Calculated properties

AlCuPt2 (I-4m2, No. 119); PBEsol; cell volume per atom 14 Å^3/atom
C15 TaV2 (Fd-3m); PBEsol; cell volume per atom 15 Å^3/atom [experiment: volume = 15.29 Å³/atom (diffraction)]
HfNbC2 (I41/amd); r2SCAN; cell volume per atom 12 Å^3/atom
HfTi2C3 (P-3m1); PBE; DOS within ~0.2 eV of EF 0.146 states/eV per atom
PdTiSi (P4/nmm, No. 129); r2SCAN; ρ0 × λ (∥ c) 23.05 10⁻¹⁶ Ω m²
AlAs; r2SCAN; cell volume per atom 23 Å^3/atom [experiment: volume = 22.67 Å³/atom (diffraction)]
SrGe2 (P6/mmm, No. 191); RPBE; DOS within ~0.2 eV of EF 0.445 states/eV per atom; ⟨vF⟩ 7.402 10⁵ m/s
AlCaSiH (P3m1, No. 156), -2% (0001) biaxial strain; GLLB-SC; hole conductivity effective mass (directional harmonic mean) 0.423 m₀
AlTi2B (P63/mmc, No. 194); MACE-MPA-0 (machine-learned potential); lowest ω_opt(Γ) (< 0 if imaginary) 85.34 cm-1
Sc2GaN3 (Immm); WC; CBM effective mass 0.37 m₀
PtS (P42/mmc), at 10 GPa; PET-OMAD-S (machine-learned potential); elastic stiffness coefficient c44 25.23 GPa; Poisson's ratio (Voigt–Reuss–Hill average) 0.433; polycrystalline longitudinal sound velocity 4.460 km s⁻¹; polycrystalline transverse sound velocity 1.528 km s⁻¹; elastic Debye temperature θD 201.2 K
rock-salt BaS (Fm-3m), at 1.5 GPa; LDA; Hill-averaged shear modulus GH 28.64 GPa; Young's modulus (Voigt–Reuss–Hill average) 73.73 GPa; elastic stiffness coefficient c11 133.4 GPa; elastic stiffness coefficient c12 19.91 GPa; elastic stiffness coefficient c44 17.44 GPa
rhombohedral MoB2; r2SCAN; cell volume per atom 9 Å^3/atom [experiment: MoB2 (P6/mmm): volume = 8.14 Å³/atom (diffraction)]
GaCaSiH (P3m1, No. 156), +1.5% (0001) biaxial strain; MACE-MPA-0 (machine-learned potential); cell volume per atom 17 Å^3/atom [experiment: unstrained GaCaSiH (P3m1): volume = 17.26 Å³/atom (diffraction)]
Ti2AlN (P63/mmc), at 10 GPa; PW91; DOS within ~0.2 eV of EF 0.446 states/eV per atom
Re3Ta2 (R-3m, No. 166); PBEsol; crystallographic density Dx 19.50 g cm⁻³; mean distance to the closest neighbouring atom 2.717 Å; lattice constant a 4.448 Å; lattice parameter c 13.73 Å; ⟨dNN⟩ (Re site, 8-fold coordination) 2.734 Å
beta-AlLi (Fd-3m, No. 227), uniaxial strain ∥ [111]: +3%; r2SCAN; DOS within ~0.2 eV of EF 0.137 states/eV per atom; Drude plasma energy ħω_p averaged over directions 2.742 eV; Drude plasma frequency for light polarized along c 3.239 eV; orientation-averaged ρλ product 42.89 10⁻¹⁶ Ω m²; basal-plane ρλ 55.75 10⁻¹⁶ Ω m²; ρ0 × λ (∥ c) 29.35 10⁻¹⁶ Ω m²
NiAs-type RhTe; PBEsol; cell volume per atom 19 Å^3/atom [experiment: volume = 19.51 Å³/atom (diffraction)]
ZrLi2N2 (P-3m1, No. 164), +1.6% (0001) biaxial strain; PBEsol; hole conductivity effective mass (directional harmonic mean) 0.486 m₀; Hill-averaged shear modulus GH 114.0 GPa; Young's modulus (Voigt–Reuss–Hill average) 264.5 GPa; elastic stiffness coefficient c11 335.2 GPa; elastic stiffness coefficient c12 52.94 GPa
NaNCO (R3m), +2.4% biaxial strain in the (0001) plane; r2SCAN; lattice constant a 3.646 Å; lattice parameter c 14.90 Å; crystallographic density Dx 1.888 g cm⁻³; mean distance to the closest neighbouring atom 1.511 Å; shortest N nearest-neighbour distance 1.187 Å; distance from N to its farthest first-shell neighbor 1.187 Å [experiment: unstrained NaNCO (F5_1 type, R3m): density = 1.937 g/cm³; unstrained NaNCO (R3m): a = 3.576, c = 15.1 Å]
hawleyite (CdS), P = 4 GPa; LDA; CBM effective mass 0.11 m₀ [experiment: CdS (P63mc) at ambient pressure: electron mass = 0.2 m_e (at Γ)]
hexagonal ZnS, +1.5% (0001) biaxial strain; PBEsol; lattice constant a 3.835 Å; lattice parameter c 6.144 Å; crystallographic density Dx 4.135 g cm⁻³; mean distance to the closest neighbouring atom 2.327 Å; shortest Zn nearest-neighbour distance 2.327 Å; distance from Zn to its farthest first-shell neighbor 2.336 Å [experiment: unstrained ZnS (wurtzite 2H, P63mc): density = 4.09 g/cm³ (X-ray density); unstrained ZnS (wurtzite, P63mc): a = 3.811, c = 6.234 Å (from (10-10) surface unit mesh, LEED intensity analysis)]
IrRu2 (P-3m1, No. 164); PBEsol; elastic stiffness coefficient c13 164.0 GPa; elastic stiffness coefficient c33 746.9 GPa; elastic stiffness coefficient c44 208.8 GPa; Poisson's ratio (Voigt–Reuss–Hill average) 0.231; polycrystalline longitudinal sound velocity 6.483 km s⁻¹; polycrystalline transverse sound velocity 3.836 km s⁻¹
Zr2Ag (I4/mmm); PBE; DOS within ~0.2 eV of EF 0.643 states/eV per atom
alpha′-Ag3In (Pm-3m); LDA; ⟨vF⟩ 12.52 10⁵ m/s
HfSiO4 (I41/amd), at 3 GPa; GLLB-SC (remark: doubtful); hole conductivity effective mass (directional harmonic mean) 2.754 m₀
rock-salt RbBr; PBE0@PBE; calculated direct gap Eg,dir 6.253 eV [experiment: band gap = 7.4 eV (rocksalt)]
GaBP2 (P-4m2, No. 115); PW91; cell volume per atom 16 Å^3/atom
galena (PbS), +2.4% (001) biaxial strain; PBEsol; energy relative to the unstrained structure 13.33 meV/atom; direction-averaged in-plane stress σip (positive for tension) 3.301 GPa
Li (Im-3m, No. 229), -0.8% (001) biaxial strain; r2SCAN; ρph(300 K) in the ab plane 10.02 uOhm cm; e-ph resistivity at room temperature (I ∥ c) 9.601 uOhm cm; dimensionless electron–phonon coupling λel-ph 0.432; conduction-electron mean free path at room temperature 12.88 nm [experiment: unstrained Li (Im-3m): resistivity = 9.3 μΩ cm (293 K); unstrained Li (bcc, Im-3m): resistivity = 9.28 μΩ cm (293 K); unstrained Li (phase not stated): electron–phonon coupling constant = 0.4 (recommended thermodynamic lambda)]
Mg2SrSb2 (C2/m, No. 12); PBEsol; bulk modulus 41 GPa
BN (F-43m), -1.5% biaxial strain in the (001) plane; PBEsol; lowest ω_opt(Γ) (< 0 if imaginary) 1071 cm-1; average lattice thermal conductivity at room temperature 1009 W/(m·K); in-plane (⊥ c) lattice thermal conductivity at room temperature 1007 W/(m·K); κL,c(300 K) 1014 W/(m·K); lattice thermal conductivity (κxx + κyy + κzz)/3 at room temperature with one isotope per element 2097 W/(m·K) [experiment: unstrained BN (cubic, F-43m): thermal conductivity = 6 W/(cm K) (polycrystal), thermal conductivity = 6 W/(cm K) (300 K), thermal conductivity = 760 W/(m K) (300 K)]